crystal  symmetry  system  method  remark  result  observed
Tl2HSBr  P21/m  -1% uniaxial strain along [100]  r2SCAN  -  unit-cell parameter a 6.551 Å; cell parameter along the b axis 4.676 Å; lattice constant c 9.382 Å; D_calc 6.399 g/cm³; average nearest-neighbour interatomic distance 2.394 Å; minimum first-shell coordination distance d_min of Tl 3.095 Å  -
SrMgZnGa2  I-4m2  -0.75% (110) biaxial strain  r2SCAN  -  unit-cell parameter a 4.394 Å; lattice constant c 11.23 Å; D_calc 4.854 g/cm³; average nearest-neighbour interatomic distance 2.750 Å; minimum first-shell coordination distance d_min of Mg 2.687 Å; largest Mg–ligand distance in the first coordination shell 2.687 Å  -
Mg2Y6Ga3Si  I4mm  -  r2SCAN  -  unit-cell parameter a 5.138 Å; lattice constant c 21.77 Å; D_calc 4.733 g/cm³; average nearest-neighbour interatomic distance 3.096 Å; minimum first-shell coordination distance d_min of Y 3.044 Å; largest Y–ligand distance in the first coordination shell 3.633 Å  -
Na3TaSe4  I-42m  at p = 1.5 GPa  r2SCAN  -  unit-cell parameter a 6.349 Å; lattice constant c 11.98 Å; D_calc 3.891 g/cm³; average nearest-neighbour interatomic distance 2.549 Å; minimum first-shell coordination distance d_min of Na 2.794 Å; largest Na–ligand distance in the first coordination shell 2.862 Å  -
1T-zirconium ditelluride  -  ε_[11-20] = +1%, uniaxial  r2SCAN+D3(BJ)  -  unit-cell parameter a 3.990 Å; lattice constant c 6.691 Å; D_calc 6.199 g/cm³; average nearest-neighbour interatomic distance 2.900 Å; minimum first-shell coordination distance d_min of Te 2.900 Å; largest Te–ligand distance in the first coordination shell 2.907 Å  unstrained ZrTe2 (CdI2 type, P-3m1): a = 3.95 Å; unstrained ZrTe2 (P-3m1): density = 6.38 g/cm³
LaYIr2B2N2  P4mm  -  r2SCAN  -  unit-cell parameter a 3.802 Å; lattice constant c 7.522 Å; D_calc 10.11 g/cm³; average nearest-neighbour interatomic distance 1.894 Å  -
dicobalt nitride  Pnnm  -  r2SCAN  -  unit-cell parameter a 4.202 Å; cell parameter along the b axis 4.553 Å; lattice constant c 2.788 Å; D_calc 8.209 g/cm³; average nearest-neighbour interatomic distance 1.861 Å; minimum first-shell coordination distance d_min of N 1.861 Å  a = 4.606 Å (X-ray powder photographs, on the paper's own axes), density = 7.66 g/cm³ (X-ray density)
AuLiCuPSe4  I-4  ε_[001] = +1%, uniaxial  HSE06  -  unit-cell parameter a 5.736 Å; lattice constant c 10.92 Å; D_calc 5.679 g/cm³; average nearest-neighbour interatomic distance 2.344 Å; minimum first-shell coordination distance d_min of Cu 2.427 Å; largest Cu–ligand distance in the first coordination shell 2.427 Å  -
Co2SbAsS2  P21  +1% uniaxial strain along [001]  HSE06  -  unit-cell parameter a 5.680 Å; cell parameter along the b axis 5.681 Å; lattice constant c 5.753 Å; D_calc 6.775 g/cm³; average nearest-neighbour interatomic distance 2.312 Å; minimum first-shell coordination distance d_min of Sb 2.437 Å  -
Ir6Zn3ZrAl2  Immm  -0.75% (100) biaxial strain  r2SCAN  -  unit-cell parameter a 4.345 Å; cell parameter along the b axis 6.065 Å; lattice constant c 12.79 Å; D_calc 14.73 g/cm³; average nearest-neighbour interatomic distance 2.586 Å; minimum first-shell coordination distance d_min of Zr 2.704 Å  -
BaHfAu2Ga2  Amm2  -  r2SCAN  -  unit-cell parameter a 7.887 Å; cell parameter along the b axis 4.470 Å; lattice constant c 7.766 Å; D_calc 10.30 g/cm³; average nearest-neighbour interatomic distance 2.805 Å; avg. distance from Hf to its 12 NNs 2.961 Å  -
YLu3Zr2P6  Amm2  -0.75% (010) biaxial strain  r2SCAN  -  unit-cell parameter a 5.415 Å; cell parameter along the b axis 5.466 Å; lattice constant c 16.22 Å; D_calc 6.793 g/cm³; average nearest-neighbour interatomic distance 2.674 Å; minimum first-shell coordination distance d_min of Lu 2.681 Å  -
KGaSi  P-6m2  -  r2SCAN  doubtful: two programs disagree under PBEsol  unit-cell parameter a 4.147 Å  -
CaAuLi  Imm2  at p = 4.5 GPa  r2SCAN  -  unit-cell parameter a 4.374 Å; cell parameter along the b axis 7.274 Å; lattice constant c 7.557 Å; D_calc 6.740 g/cm³; average nearest-neighbour interatomic distance 2.727 Å; minimum first-shell coordination distance d_min of Li 2.555 Å  -
Sc4As3Se  Pm-3m  -  r2SCAN  -  unit-cell parameter a 5.473 Å; D_calc 4.898 g/cm³; average nearest-neighbour interatomic distance 2.736 Å  -
Lu3YO  Pm-3m  at p = 0.5 GPa  PBEsol  -  unit-cell parameter a 4.752 Å; D_calc 9.744 g/cm³; average nearest-neighbour interatomic distance 2.573 Å; mean bond length between the Lu site and its 2 nearest neighbours 2.376 Å  -
Ca4S3Se  P4/mmm  at 0.5 GPa  r2SCAN  -  unit-cell parameter a 4.062 Å; lattice constant c 11.48 Å; D_calc 2.942 g/cm³; average nearest-neighbour interatomic distance 2.838 Å  -
Fe2Co  I4/mmm  at p = 4 GPa  r2SCAN  -  unit-cell parameter a 2.814 Å; lattice constant c 8.556 Å; D_calc 8.366 g/cm³; average nearest-neighbour interatomic distance 2.432 Å; minimum first-shell coordination distance d_min of Co 2.432 Å; largest Co–ligand distance in the first coordination shell 2.432 Å  -
rock-salt tin telluride  Fm-3m  -  PBEsol  -  unit-cell parameter a 6.284 Å; D_calc 6.592 g/cm³; average nearest-neighbour interatomic distance 3.142 Å; minimum first-shell coordination distance d_min of Te 3.142 Å; largest Te–ligand distance in the first coordination shell 3.142 Å  a = 6.327 Å (β, cubic), density = 6.5 g/cm³ (cubic, 298 K)
Lu2RuNi3  R-3m  -  r2SCAN  -  unit-cell parameter a 4.958 Å; lattice constant c 12.68 Å; D_calc 11.57 g/cm³; average nearest-neighbour interatomic distance 2.636 Å; minimum first-shell coordination distance d_min of Ru 2.552 Å; largest Ru–ligand distance in the first coordination shell 2.552 Å  -
ordered Ba0.25Sr0.75O  Pm-3m  at p = 8 GPa  r2SCAN  -  unit-cell parameter a 5.144 Å; D_calc 5.663 g/cm³; average nearest-neighbour interatomic distance 2.572 Å; minimum first-shell coordination distance d_min of Sr 2.572 Å; largest Sr–ligand distance in the first coordination shell 2.572 Å; relative volume variation -7.394 %  -
ordered Ga0.25Al0.75As  P3m1  -  r2SCAN  -  unit-cell parameter a 4.003 Å; lattice constant c 13.18 Å; D_calc 4.089 g/cm³; average nearest-neighbour interatomic distance 2.455 Å  -
Ni2AuGa  P4/mmm  -2.4% biaxial strain in the (001) plane  r2SCAN  -  unit-cell parameter a 3.713 Å; lattice constant c 3.682 Å; D_calc 12.57 g/cm³; average nearest-neighbour interatomic distance 2.614 Å; minimum first-shell coordination distance d_min of Ga 2.614 Å; largest Ga–ligand distance in the first coordination shell 2.625 Å  -
CdHg3S3Se  R3m  -  r2SCAN  -  unit-cell parameter a 4.228 Å; lattice constant c 41.43 Å; D_calc 6.908 g/cm³; average nearest-neighbour interatomic distance 2.571 Å  -
vanadium tetraphosphide  C2/c  -1.6% (100) biaxial strain  r2SCAN  -  unit-cell parameter a 5.272 Å; cell parameter along the b axis 10.79 Å; lattice constant c 5.753 Å; D_calc 3.780 g/cm³; average nearest-neighbour interatomic distance 2.232 Å; minimum first-shell coordination distance d_min of P 2.206 Å  VP4 (C2/c): a = 5.259, b = 10.997, c = 5.879 Å (structure refinement, on the paper's own axes)
Pb5SnSe6  P-3m1  -  HSE06  -  unit-cell parameter a 4.345 Å; lattice constant c 21.31 Å; D_calc 7.763 g/cm³; average nearest-neighbour interatomic distance 3.067 Å  -
NbMoCu2Al4  P-4m2  -  r2SCAN  -  unit-cell parameter a 3.671 Å; lattice constant c 8.657 Å; D_calc 6.032 g/cm³; average nearest-neighbour interatomic distance 2.596 Å  -
Y2ScInN4  I4/mmm  -  r2SCAN  -  unit-cell parameter a 4.753 Å; lattice constant c 9.541 Å; D_calc 6.066 g/cm³; average nearest-neighbour interatomic distance 2.329 Å; minimum first-shell coordination distance d_min of N 2.248 Å; largest N–ligand distance in the first coordination shell 2.523 Å  -
ruthenium tetroxide  I-42m  at p = 3 GPa  HSE06+D3  -  unit-cell parameter a 4.227 Å; lattice constant c 7.792 Å; D_calc 3.937 g/cm³; average nearest-neighbour interatomic distance 1.667 Å; minimum first-shell coordination distance d_min of Ru 1.667 Å; largest Ru–ligand distance in the first coordination shell 1.667 Å  RuO4 (brown) at ambient pressure: density = 3.29 g/cm³
CaSnTe2  P1  -  PBEsol  -  unit-cell parameter a 4.456 Å; cell parameter along the b axis 4.455 Å; lattice constant c 6.307 Å; D_calc 5.491 g/cm³; average nearest-neighbour interatomic distance 3.147 Å; avg. distance from Sn to its 3 NNs 3.149 Å  -
monoclinic wolframite scandium niobate  -  -  r2SCAN  -  unit-cell parameter a 4.821 Å; cell parameter along the b axis 5.688 Å; lattice constant c 5.093 Å; D_calc 4.801 g/cm³; average nearest-neighbour interatomic distance 1.942 Å; ∠(a, c) of the conventional cell 91.08 degrees  -
ordered GaP0.5Sb0.5  R3m  ε_[0001] = +2.4%, uniaxial  r2SCAN  -  unit-cell parameter a 4.080 Å; lattice constant c 20.64 Å; D_calc 4.892 g/cm³; average nearest-neighbour interatomic distance 2.456 Å; minimum first-shell coordination distance d_min of Sb 2.579 Å; largest Sb–ligand distance in the first coordination shell 2.695 Å  -